DFT results

[HSE06 hybrid DFT] ordered Ga₀.₇₅Al₀.₂₅N in C2/m, on the lattice of Sc3AlN4: computed smallest direct gap = 1.480 eV [experiment: Ga0.75Al0.25N (alloy, P63mc): band gap = 3.95 eV (film, 106 nm, 300 K, spectroscopic ellipsometry)]
[r²SCANh] Rb5Cl4I in P4/mmm, at 1.5 GPa: computed smallest direct gap = 5.313 eV
[DFT (PBEsol)] ordered Sn₀.₂₅Si₀.₇₅O₂ in C2/m: computed smallest direct gap = 3.017 eV
[HSE06@PBE] AlBN₂ in P6̄m2, at 4 GPa: computed smallest direct gap = 3.553 eV